First-principles data

According to r²SCAN+D4, B2 MgAu(110) (Pm3̄m, no. 221) (18.7-Å-thick slab) has a density of states N(E) averaged over approximately E_F ± 0.2 eV of 0.310 states/eV per atom. At the PBE level, a neutral N vacancy (next to 3 Si) in Ge3Si3N8 (R3) (28-atom cell, from the pure elements) shows a ΔE_f of 5.08 eV. According to PBE0@PBE, YF3 (P-3m1) has a calculated VBM–CBM gap of 10.74 eV. According to r²SCAN+rVV10, an iodine-for-sulfur substitution in Hf₂SSe₂Te (P3m1, no. 156) (on 1 of 4 sublattice sites) (remark: doubtful) has a density of states N(E) averaged over approximately E_F ± 0.4 eV of 0.223 states/eV per atom. Experiment gives SiO2 (P3221) a volume of 13.03 Å³/atom (diffraction). According to LDA, SiO2 (I-4) has a cell volume per atom of 15.7 Å³/atom. According to HSE06@PBE, ordered Mg₀.₅Zn₀.₅F₂(100) (Cmmm, no. 65) (9.7-Å-thick slab) has an electron affinity of 3.76 eV. According to PBEsol, the (10-11) surface of Fe2Ni (P-3m1) (5.9 Å film) has a surface energy of 2.43 J m-2. At the rVV10 level, a neutral Se-on-Ge antisite (site 3 of 4) in Ge4SSe3 (Pm) (32-atom cell, from the pure elements) shows a ΔE_f of 1.69 eV. At the PBE level, Co₂AlSi₂ (P3̄m1, no. 164) shows a cell volume per atom of 12.5 Å³/atom. At the PBEsol level, SrInAs (P3m1, no. 156) shows an incompressibility of 40 GPa. At the PBEsol level, Cu₃TaSeS₃ (R3m, no. 160) shows an incompressibility of 44 GPa. At the PBEsol level, a neutral vacant sodium site in cubic Na₂S (48-atom supercell, S-rich conditions) shows a ΔE_f of 1.38 eV.